Computed values

Ba3 O9 Sr1 Ta2 (#164) / DFT-PBEsol / electron effective mass m* 0.66 m0
Ag1 Cu2 Sn1 (#187), biaxially strained by +0.8% in the (0001) plane / PET-OMAD-S (machine-learned potential) / volume 17.4 Å³ per atom
Al2NP (R3m), +2.4% biaxial strain in the (0001) plane, other dimensions held / vdW-DF-cx / E_strain 12.97 meV per atom / average in-plane stress (tensile positive) 5.429 GPa
ordered TiSi0.75Ge0.25 (#10), biaxially strained by +2% in the (100) plane / DFT-PBE / density of electronic states g(E) within roughly 0.2 eV on either side of the Fermi level 0.531 states/eV per atom / E_strain 8.351 meV per atom / average in-plane stress (tensile positive) 4.250 GPa
Heusler MnCo2Si / DFT (LDA) (remark: doubtful: it includes the strain energy of another functional's geometry) / heat of formation -0.44 eV per atom; vs experiment: formation enthalpy -169.6 kJ/mol (powder, 298 K, high-temperature direct synthesis calorimetry)
Be3 S3 Se1 Zn1 (#160) / DFT-PBEsol / elastic Debye temperature θD 500.3 K
ordered Sc0.5In0.25Ga0.25N (#69) / WC (remark: doubtful: it includes the strain energy of another functional's geometry) / energy difference ΔE with respect to the Pmm2 ordered configuration 5.028 meV per atom
NiGeAs (F-43m) / DFT-PBE (remark: without LO-TO splitting) / highest phonon wavenumber at q = 0 (without LO–TO splitting) 174 1/cm